Calculations on Ga₂V₆C (I4/mmm) with BLYP (remark: doubtful: it includes the strain energy of another functional's geometry) yield an E_f of -0.20 eV atom⁻¹.

Calculations on Al₂Cd₂S₂Se₃ (P3̄m1) with DFT (LDA) yield a calculated energy band gap of 0.70 eV.

Calculations on In₂Ca₃As₄ (C2/m) with SOGGA (remark: doubtful: the gap is so narrow that the bands may be crossed or inverted) yield a calculated E_g (direct) of 0.323 eV.

With PBE0-1/3, we obtain for TaPb₂ScO₆ (I4/m) a calculated energy band gap of 5.06 eV.

Calculations on ordered Mg₀.₅Zn₀.₅Se (P4/mmm) with DFT (PBEsol) yield a single-crystal elastic constant C13 of 45.32 GPa, a single-crystal elastic constant C33 of 129.4 GPa, a single-crystal elastic constant C44 of 38.72 GPa, an isotropic Poisson ratio (VRH) of 0.267, an aggregate compressional wave velocity V_P of 4.874 km/s and a v_t (polycrystal) of 2.748 km/s.

Calculations on Pt₄PdCo₂ (I4mm) with AM05 yield a net spin moment of 0.74 μB/atom.

With DFT (PBEsol), we obtain for Co4Ga3Al (R-3m) a DOS within ~0.2 eV of E_F of 0.646 states/eV per atom.

Calculations on V₂AgScO₇ (C2) (-1.6% uniaxial strain along [100]) with hybrid DFT (HSE06) yield an average volume per atom of 13.8 Å3/atom.

Calculations on α-lithium nitride with mTASK yield a strong-absorption edge at α = 10 × 10⁴ cm⁻¹ of 2.787 eV, a R at 589 nm of 15.10 %, a RI at 589 nm of 2.271, an absorption index k at 589 nm of 0.000, a RI at 193 nm of 0.763 and an absorption index k at 193 nm of 0.787. Experiment gives it a refractive index of 2.12 (at 589 nm).

With rev-vdW-DF2, we obtain for CuHf2Sb3 (P-4m2) a calculated energy band gap of 0.00 eV.

With optB88-vdW, we obtain for Au₄AgBa₂Sb₃ (P4̄m2) (+2.25% uniaxial strain along [110]) a DOS within ~0.2 eV of E_F of 0.286 states/eV per atom.

Calculations on InZrMg (P4/nmm) with DFT (LDA) yield an average volume per atom of 21.3 Å3/atom.

With r2SCAN+rVV10, we obtain for Co3CuIn4 (P3m1) a net spin moment of 0.68 μB/atom.

With MACE-MPA-0 (machine-learned potential), we obtain for In3GaAs3Sb (Amm2) an average volume per atom of 29.7 Å3/atom.

Calculations on C15 HfCo2 (Fd-3m) with PET-OMat-S (machine-learned potential) yield a B_0 of 169 GPa. Measurements on HfCo2 (Fd-3m) find a bulk modulus of 167 GPa.

Calculations on Co₄HfSc₃ (Pmmm) (no spin) with DFT (PBEsol) yield a calculated energy band gap of 0.00 eV.

Calculations on Mg2Al2MnS6 (C2/m) with SCAN yield a largest on-site spin moment of 4.405 Bohr magnetons.

Calculations on Ag₃Mn (Pm3̄m) with LDA+SOC (remark: not the ground state) yield a net spin moment of 1.05 μB/atom.

Calculations on AlCdPt₆ (P4/mmm) with PET-OMat-S (machine-learned potential) yield a B_0 of 193 GPa.

With DFT (r2SCAN), we obtain for RhKGeS₄ (Imma) an E_f of -0.54 eV atom⁻¹.

Calculations on C28H12F4N4O2S2 (P-1) (at 2 GPa) with r2SCAN+D3(BJ) yield an average volume per atom of 9.9 Å3/atom. As measured, C28H12F4N4O2S2 (P-1) at ambient pressure has a volume of 11.58 Å³/atom (298 K, diffraction).

With PET-OMat-S (machine-learned potential), we obtain for ordered Cs₀.₅K₀.₅GeBi (P3m1) a B_0 of 19 GPa.

With DFT (r2SCAN), we obtain for AlPtCoZr (F4̄3m) a R at 589 nm of 50.18 %, a RI at 589 nm of 4.879, an absorption index k at 589 nm of 2.147, a RI at 193 nm of 2.117 and an absorption index k at 193 nm of 2.457.

Calculations on B20 MnSi (P213) (+1.5% uniaxial strain along [001]) with MACE-MPA-0 (machine-learned potential) yield an energy relative to the unstrained structure of 2.433 meV per atom and a uniaxial stress σ (positive in tension) of 4.364 GPa.

Calculations on wurtzite CdS (P63mc) (+1.5% shear strain between [0001] and [11-20]) with DFT (r2SCAN) yield a calculated energy band gap of 1.61 eV. When unstrained CdS (P63mc) is measured, the band gap is 2.4 eV (bulk).

With AM05, we obtain for Ti₅Zr₂C₃N₄ (R3m) (+1.2% biaxial strain in the (0001) plane) a DOS within ~0.4 eV of E_F of 0.325 states/eV per atom.

With DFT (r2SCAN), we obtain for ordered Hg₀.₇₅Zn₀.₂₅S₀.₅Se₀.₅ (Cmm2) a lattice parameter along the a axis of 8.339 Å, a b-axis length of 8.422 Å, a lattice constant c of 5.921 Å, a ρ of 7.102 g cm⁻³ and an average nearest-neighbour interatomic distance of 2.469 Å.

Calculations on AlFeMn₂Ta₂ (Cmcm) with DFT (r2SCAN) yield a DOS within ~0.4 eV of E_F of 0.704 states/eV per atom, a spin polarization ratio near the Fermi energy of 30.33 % and a largest on-site spin moment of 1.758 Bohr magnetons.

With DFT (r2SCAN), we obtain for In₃Pt₇ (C2/m) (at 10 GPa) a maximum distance from Pt to its first-shell neighbors of 2.897 Å and a volumetric strain of -4.288 %.

Calculations on Hf2RhCu3 (P4mm) with DFT (r2SCAN) yield an average volume per atom of 15.2 Å3/atom.

Calculations on AuPtO₂ (P2/m) with vdW-DF2 yield a Θ_D (elastic) of 209.7 K.

Calculations on ordered Mg₀.₇₅Zn₀.₂₅S₀.₂₅Te₀.₂₅Se₀.₅ (Amm2) with DFT (PBEsol) (remark: doubtful) yield a static k value of 8.7.